DFT results

orthorhombic Ag2Se was studied in r2SCAN+rVV10, where its atomic volume equals 19.6 Å³/atom. Measurements on it find a volume of 19.80 Å³/atom (diffraction).

Within G0W0 with spin-orbit coupling, ordered Sb2Te1.5S1.5 (Pmc21) is found to have a calculated energy band gap of 0.50 eV.

Within r2SCAN+rVV10, La2InTe (Cmcm) is found to have a rigidity modulus of 28 GPa and a Young's modulus of 72 GPa.

Within r2SCAN, a (010)-oriented surface of Hf24CrSi15 (Imm2) is found to have a γ_surf of 2.46 J/m^2.